formula  symmetry  expt.  functional  result
Al4As3P  P-43m  -  PBEsol  density 3.393 g cm⁻³; average nearest-neighbor distance 2.414 Å; a 5.625 Å; average nearest-neighbor distance around P (CN = 4) 2.392 Å; average nearest-neighbor distance around As (CN = 4) 2.451 Å
InGaO3  R-3  -  PBEsol  density 6.896 g cm⁻³; average nearest-neighbor distance 1.988 Å; a 5.242 Å; unit cell dimension c 14.12 Å; average nearest-neighbor distance around In (CN = 6) 2.194 Å
NbTaLu2O8  P2  -  r²SCAN  density 8.758 g cm⁻³; average nearest-neighbor distance 1.967 Å; a 5.065 Å; b-axis length 5.385 Å; unit cell dimension c 5.253 Å; angle β between the conventional lattice vectors a and c 95.86 degrees
ZnLi3Ag4  Im-3m  -  r²SCAN  density 7.079 g cm⁻³; average nearest-neighbor distance 2.702 Å; a 6.239 Å; average nearest-neighbor distance around Zn (CN = 8) 2.702 Å; average nearest-neighbor distance around Li (CN = 8) 2.702 Å
GaIn3P4  P-43m  -  PBE  density 4.476 g cm⁻³; average nearest-neighbor distance 2.477 Å; a 5.844 Å; average nearest-neighbor distance around In (CN = 4) 2.569 Å; average nearest-neighbor distance around Ga (CN = 4) 2.421 Å
Ir4PdPtNi2Si8  Cm  -  PBE  density 10.34 g cm⁻³; average nearest-neighbor distance 2.393 Å; a 10.88 Å; b-axis length 6.910 Å; unit cell dimension c 8.105 Å; angle β between the conventional lattice vectors a and c 131.8 degrees
VNbTiHfO8  Cm  -  PBEsol  density 5.609 g cm⁻³; average nearest-neighbor distance 1.963 Å; a 10.57 Å; b-axis length 3.879 Å; unit cell dimension c 7.737 Å; angle β between the conventional lattice vectors a and c 111.6 degrees
Al2Ga4AsP5  P1  -  r²SCAN  density 3.760 g cm⁻³; average nearest-neighbor distance 2.368 Å; a 6.705 Å; b-axis length 6.706 Å; unit cell dimension c 7.463 Å; average nearest-neighbor distance around P (CN = 4) 2.368 Å
AuAg3  P-3m1  -  LDA  density 13.38 g cm⁻³; average nearest-neighbor distance 2.825 Å; a 2.837 Å; unit cell dimension c 9.269 Å; average nearest-neighbor distance around Au (CN = 12) 2.845 Å; average nearest-neighbor distance around Ag (CN = 12) 2.834 Å
PbSn5C2Ge4  C2  -  PBEsol  density 6.341 g cm⁻³; average nearest-neighbor distance 2.456 Å; a 5.764 Å; b-axis length 17.57 Å; unit cell dimension c 5.770 Å; angle β between the conventional lattice vectors a and c 91.35 degrees
Ti3CN2  Immm  -  PBEsol  density 5.352 g cm⁻³; average nearest-neighbor distance 2.111 Å; a 2.995 Å; b-axis length 4.228 Å; unit cell dimension c 8.997 Å; average nearest-neighbor distance around N (CN = 6) 2.121 Å
TiHf2SiO8  I-4m2  -  PBEsol  density 6.848 g cm⁻³; average nearest-neighbor distance 1.780 Å; a 6.652 Å; unit cell dimension c 6.147 Å; average nearest-neighbor distance around Si (CN = 4) 1.643 Å; average nearest-neighbor distance around Ti (CN = 4) 1.786 Å
CdZnMg8O10  C2/m  -  PBE  density 4.372 g cm⁻³; average nearest-neighbor distance 2.103 Å; a 5.283 Å; b-axis length 15.36 Å; unit cell dimension c 5.283 Å; angle β between the conventional lattice vectors a and c 109.4 degrees
ZnCd3SeS3  Pmm2  -  PBE  density 4.734 g cm⁻³; average nearest-neighbor distance 2.478 Å; a 4.153 Å; b-axis length 8.273 Å; unit cell dimension c 5.898 Å; average nearest-neighbor distance around Se (CN = 4) 2.581 Å
Zn2Cd4Se3Te3  Cm  -  PBEsol  density 5.741 g cm⁻³; average nearest-neighbor distance 2.563 Å; a 7.516 Å; b-axis length 13.01 Å; unit cell dimension c 7.100 Å; angle β between the conventional lattice vectors a and c 90.03 degrees
Cd5ZnP2Bi2  Cmmm  -  PBEsol  density 6.804 g cm⁻³; average nearest-neighbor distance 2.586 Å; a 8.684 Å; b-axis length 8.950 Å; unit cell dimension c 6.954 Å; average nearest-neighbor distance around Bi (CN = 6) 2.976 Å
Ag3NO4  P-43n  -  PBE  density 6.394 g cm⁻³; average nearest-neighbor distance 1.776 Å; a 5.931 Å; average nearest-neighbor distance around N (CN = 4) 1.402 Å
PdNiCoRuSi8  R3m  -  PBE  density 5.299 g cm⁻³; average nearest-neighbor distance 2.370 Å; a 3.887 Å; unit cell dimension c 39.49 Å; average nearest-neighbor distance around Ni (CN = 8) 2.374 Å; average nearest-neighbor distance around Pd (CN = 8) 2.502 Å
CsKGeF6  P3m1  -  PBEsol  density 3.816 g cm⁻³; average nearest-neighbor distance 2.057 Å; a 5.873 Å; average nearest-neighbor distance around K (CN = 12) 3.035 Å
Ta3VNb2N6  P31m  -  PBEsol  density 10.89 g cm⁻³; average nearest-neighbor distance 2.033 Å; a 5.139 Å; unit cell dimension c 5.756 Å; average nearest-neighbor distance around Ta (CN = 3) 2.100 Å; average nearest-neighbor distance around V (CN = 3) 1.938 Å
LiVO3  C2/c  LiVO3 (monoclinic, C2/c): density 3.0005 g/cm³  PBEsol  density 2.292 g cm⁻³; average nearest-neighbor distance 1.743 Å; a 11.05 Å; b-axis length 11.55 Å; unit cell dimension c 5.568 Å; angle β between the conventional lattice vectors a and c 120.2 degrees
In4AlGaP3As3  Cm  -  r²SCAN  density 4.808 g cm⁻³; average nearest-neighbor distance 2.481 Å; a 21.52 Å; b-axis length 4.141 Å; unit cell dimension c 7.182 Å; angle β between the conventional lattice vectors a and c 109.5 degrees
In  I4/mmm  density 7.31 g/cm³ (face-centred tetragonal, 293 K)  PBEsol  density 7.470 g cm⁻³; average nearest-neighbor distance around In (CN = 12) 3.316 Å
SnRuBa2O6  Fm-3m  -  PBE  density 6.964 g cm⁻³; average nearest-neighbor distance 2.217 Å; a 8.258 Å; average nearest-neighbor distance around Ba (CN = 8) 2.920 Å
Fe2P-type Pt2Ge  P-62m  a = 6.68, c = 3.53 Å (Fe2P type)  LDA  density 17.07 g cm⁻³; average nearest-neighbor distance 2.472 Å; a 6.730 Å; unit cell dimension c 3.442 Å; average nearest-neighbor distance around Pt (CN = 4) 2.589 Å
Sn3CSi12  I-4m2  -  LDA  density 3.578 g cm⁻³; average nearest-neighbor distance 2.258 Å; a 7.719 Å; unit cell dimension c 10.99 Å; average nearest-neighbor distance around Sn (CN = 4) 2.505 Å; average nearest-neighbor distance around C (CN = 4) 2.061 Å
VYO4  I4_1/amd  density 4.22 g/cm³ (298 K), a = 7.118, c = 6.289 Å (zircon, 293 K, diffraction)  PBEsol  density 4.290 g cm⁻³; average nearest-neighbor distance 1.806 Å; a 7.108 Å; unit cell dimension c 6.246 Å; average nearest-neighbor distance around Y (CN = 8) 2.353 Å
VGaSrBaO6  F-43m  -  PBEsol  density 6.210 g cm⁻³; average nearest-neighbor distance 2.075 Å; a 7.788 Å; average nearest-neighbor distance around Ba (CN = 12) 2.754 Å; average nearest-neighbor distance around Sr (CN = 12) 2.754 Å
B2 CoFe  Pm-3m  density 8.2 g/cm³ (wairauite)  PBE  density 8.308 g cm⁻³; average nearest-neighbor distance 2.461 Å; average nearest-neighbor distance around Fe (CN = 8) 2.461 Å; average nearest-neighbor distance around Co (CN = 8) 2.461 Å
KLaSiCO6  Pmn21  -  PBEsol  density 3.543 g cm⁻³; average nearest-neighbor distance 1.663 Å; a 5.458 Å; b-axis length 6.366 Å; unit cell dimension c 8.473 Å; average nearest-neighbor distance around C (CN = 3) 1.300 Å
W2MoS6O3  Cmmm  -  PBEsol  density 4.309 g cm⁻³; average nearest-neighbor distance 2.114 Å; a 9.111 Å; b-axis length 15.80 Å; unit cell dimension c 3.770 Å; average nearest-neighbor distance around O (CN = 2) 1.885 Å
CdZnMg2Cl8  P-1  -  PBE+D3(BJ)  density 3.095 g cm⁻³; average nearest-neighbor distance 2.506 Å; a 6.233 Å; b-axis length 7.333 Å; unit cell dimension c 7.336 Å; average nearest-neighbor distance around Cd (CN = 6) 2.619 Å